Calculated properties

Ag$_6$HfSc (Pmm2, no. 25) by r²SCAN → cell volume per atom 18.0 A^3/atom
CaO$_{14}$P$_4$Sn$_3$ (P2$_1$/c, no. 14) by r²SCAN → cell volume per atom 14.2 A^3/atom
ScZrPt4Si2 (Amm2) by r²SCAN → cell volume per atom 16.0 A^3/atom
Cu$_2$LaMg$_2$ (I4/mmm, no. 139) by r²SCAN → cell volume per atom 21.1 A^3/atom
NiPd$_2$Pt (C2/m, no. 12) by r²SCAN → cell volume per atom 14.2 A^3/atom
AlCuZn (Pnma, no. 62) by r²SCAN → cell volume per atom 14.9 A^3/atom
Ni$_2$PdSc (P4/mmm, no. 123) by r²SCAN → cell volume per atom 13.5 A^3/atom
Ge$_2$LiNi$_2$Y (P$\bar{3}$m1, no. 164) by r²SCAN → cell volume per atom 15.5 A^3/atom
Cl$_8$Li$_2$MoPb (P$\bar{1}$, no. 2) by r²SCAN+U+rVV10 → cell volume per atom 24.6 A^3/atom
PbO (Cmce) by r²SCAN+rVV10 → cell volume per atom 18.7 A^3/atom [measured: PbO (P4/nmm): volume = 19.84 Å³/atom (diffraction)]
C$_{11}$H$_{10}$N$_4$O$_3$ (P$\bar{1}$, no. 2) by r²SCAN+rVV10 → cell volume per atom 9.2 A^3/atom
Bi$_2$MgNi$_2$Zr (I$\bar{4}$2d, no. 122) by r²SCAN → cell volume per atom 20.0 A^3/atom
Ge$_2$O$_7$SnZr (C2, no. 5) by r²SCAN → cell volume per atom 13.7 A^3/atom
B$_4$SiV$_3$ (Pmmm, no. 47) by r²SCAN → cell volume per atom 8.8 A^3/atom
NpSbTe$_4$ (C2/m, no. 12) by r²SCAN+rVV10 → cell volume per atom 34.9 A^3/atom
Ag2NpO2(PO4)2 (C2/m) by r²SCAN → cell volume per atom 14.1 A^3/atom